We ran HSE06 hybrid DFT on a (0001) slab of Co3 Fe2 in R3̄m (thickness t = 12.1 Å) and found that its average DOS within approximately ±0.2 eV of the Fermi level is 0.234 states/eV per atom, its spin polarization near the Fermi level is -15.48 % and its largest local spin magnetic moment μ_spin is 3.205 μ_B.
We ran PET-OMat-S (machine-learned potential) on neutral Sn on the Hf site (13-fold site) in Hf6 Rh1 Sn2 in P6̄2m (pure-element reservoirs, 27-atom supercell) and found that its defect formation enthalpy ΔHf is 1.1 eV.
When the (001) surface of PdPtAs4 in P21/c (9.0 Å film) is calculated with optB88-vdW, the work function is 5.2 eV.
We ran SG4 on a (101̄0) slab of Cu4 Ga1 Pt1 in P3̄m1 (thickness t = 10.8 Å) and found that its work function is 4.6 eV.
When Hf1 Te1 in P4/nmm is calculated with rev-vdW-DF2, the average DOS within approximately ±0.4 eV of the Fermi level is 0.673 states/eV per atom, the G_Hill is 34.88 GPa, the Young's modulus (Voigt–Reuss–Hill average) is 85.36 GPa, the second-order elastic constant C11 is 149.4 GPa, the second-order elastic constant C12 is 81.86 GPa and the second-order elastic constant C13 is 24.63 GPa.
When In substituting for Sn in TlSn2Br5 in Fmmm (1 in 8) is calculated with r2SCAN meta-GGA, the net spin magnetic moment per cell is 1 μ_B and the largest local spin magnetic moment μ_spin is 0.352 μ_B.
When a neutral Sb interstitial in In2 Sb1 Ti5 in I4/mmm (supercell of 32 atoms) is calculated with r2SCAN meta-GGA, the maximum displacement of a host atom from its unrelaxed position is 0.875 angstrom.
We ran TASK on the (100) surface of HfGeO4 in P-421m (11.6 Å film) and found that its IP is 7.8 eV.
We ran r2SCAN meta-GGA on chalcopyrite AgAlS₂ in I4̄2d and found that its G_Hill is 20.54 GPa, its Young's modulus (Voigt–Reuss–Hill average) is 56.18 GPa, its second-order elastic constant C11 is 92.63 GPa, its second-order elastic constant C12 is 61.51 GPa, its second-order elastic constant C13 is 61.77 GPa and its second-order elastic constant C33 is 83.72 GPa.
We ran AM05 on a neutral Sb-site vacancy in Au1 Sb1 in Fm3̄m (Sb-rich limit, 32-atom supercell) (remark: doubtful: it includes the strain energy of another functional's geometry) and found that its defect formation enthalpy ΔHf is 1.3 eV.
We ran r²SCAN+rVV10 on a (010) slab of scrutinyite (PbO₂) (thickness t = 11.9 Å) and found that its electron affinity (EA) is 7.2 eV.
We ran GGA-PBEsol on a Sr atom occupying a K lattice site in B6 Br1 K3 O10 in R3m (sublattice concentration 1/6) and found that its substitution energy is 0.7 eV.
When an Ir atom occupying a Co lattice site in Al5 Co1 Ta1 in P4/mmm (sublattice concentration 1/4) is calculated with HSE06 hybrid DFT, the average DOS within approximately ±0.4 eV of the Fermi level is 0.361 states/eV per atom.
When Pt substituting for Au (site 3 of 4) in Pd3Au7 in C2/m (14.3% Pt) is calculated with OFR2, the average DOS within approximately ±0.4 eV of the Fermi level is 0.606 states/eV per atom.
When Hf1 Te5 in Cm is calculated with N12-SX, the computed lowest direct band-gap energy E_dir is 0.851 eV. As measured, Hf1 Te5 (Cmcm) has a band gap of 0.01 eV (single crystal, 15 K, ARPES).
When the (001) surface of ZnSb2 in P21/c (12.9 Å film) is calculated with HSE06 hybrid DFT, the γ_surf is 0.5 J/m2.
When AuTlSb in Pna21 is calculated with AM05 (remark: doubtful: it includes the strain energy of another functional's geometry), the E_form is 0.0 eV per atom.
We ran GGA-PBEsol on neutral Co on the Ni site in Co2 Ni1 Pt1 in P4/mmm (pure-element reservoirs, 32-atom supercell) and found that its defect formation enthalpy ΔHf is 0.1 eV.
When Ge1 O4 Zr1 in P2₁/c is calculated with MACE-MPA-0 (machine-learned potential), the volume per atom is 11 Å^3/atom. In experiments on Ge1 O4 Zr1 (I41/a), the volume is 10.41 Å³/atom (diffraction).
When Ir1 Ta1 in Pmma is calculated with r²SCAN+rVV10+SOC, the average DOS within approximately ±0.4 eV of the Fermi level is 0.753 states/eV per atom.
We ran vdW-DF2 on Mg3 S1 Si1 in Imma and found that its average DOS within approximately ±0.4 eV of the Fermi level is 0.190 states/eV per atom.
When Mg3 Rh4 W1 in I4/mmm is calculated with r2SCAN meta-GGA, the unit-cell parameter a is 4.357 angstrom and the lattice parameter c is 12.40 angstrom.
We ran PET-MAD-S 1.6 (machine-learned potential) on IrPtGe2 in P21/m and found that its E_form is -0.4 eV per atom.
We ran HISS on a neutral La-site vacancy in Ca1 Co1 La2 O6 in R3̄ (supercell of 30 atoms) and found that its net spin magnetic moment per cell is 6 μ_B and its largest local spin magnetic moment μ_spin is 2.158 μ_B.